At the r2SCAN level, CoAgSi₂ (#31) (in the CoAgGe₂ lattice) shows a D(E) averaged from about 0.2 eV below to about 0.2 eV above EF of 0.366 states/eV per atom.
At the WC level, Fe₇Ni (#12) (biaxial ε∥ = +2%, (001) plane) shows a magnetic moment per atom of 1.97 μ_B/atom.
According to PBE0, ordered Sn₀.₁₂₅Si₀.₈₇₅ (#215) (ε_biax = +1% in the (001) plane, all other strains zero) has a calculated Eg of 1.53 eV.
According to PBE, InAl₂P₂As (#156) (shear strain of +2.25% between the [11̄00] and [112̄0] directions) (remark: doubtful) has a static k value of 12.5.
According to PBEsol, CaInAs (#189) has a calculated Eg of 0.00 eV.
At the PBE+D3(BJ) level, ordered In₀.₅Ga₀.₅S (#156) shows a calculated Eg of 1.01 eV.
According to optB88-vdW, NiFe (#221) has a calculated Eg of 0.00 eV.
According to PBEsol, Al₆N₃P₂As (#156) (in the Ga₆N₃P₂As lattice) has a D(E) averaged from about 0.4 eV below to about 0.4 eV above EF of 0.069 states/eV per atom.
At the MACE-MPA-0 (machine-learned potential) level, Sr₂PbO₄ (#139) (at a pressure of 4 GPa) shows an atomic volume of 16.1 Å3/atom. As measured, Sr2PbO4 (Pbam) at ambient pressure has a volume of 15.47 Å³/atom (diffraction).
According to PBEsol, hcp Co has an elastic stiffness c12 of 189.6 GPa, an elastic stiffness c13 of 130.1 GPa, an elastic stiffness c33 of 468.7 GPa, an elastic stiffness c44 of 112.0 GPa and a largest single-site spin moment (m_max) of 1.639 μB. Experimentally, it has a C12 of 159 GPa (hexagonal, single crystal, 298 K), a C13 of 103 GPa (hcp), a C33 of 358.1 GPa (hcp), a C44 of 78.3 GPa (hcp, single crystal) and an ordered moment of 1.71 μB (powder, for Co).
According to PBE, ZrV₂N₃ (#164) has a calculated Eg of 0.00 eV.
At the PBEsol level, dhcp Al (#194) (initial structure: P63/mmc) shows a D(E) averaged from about 0.2 eV below to about 0.2 eV above EF of 0.404 states/eV per atom, a Hill-averaged shear modulus GH of 30.84 GPa, an E_Hill of 82.20 GPa and an energy relative to fcc of 14.36 meV/atom. When Al (Fm-3m) is measured, the Young's modulus is 70.3 GPa (isotropic). When Al (fcc, Fm-3m) is measured, the shear modulus is 26 GPa.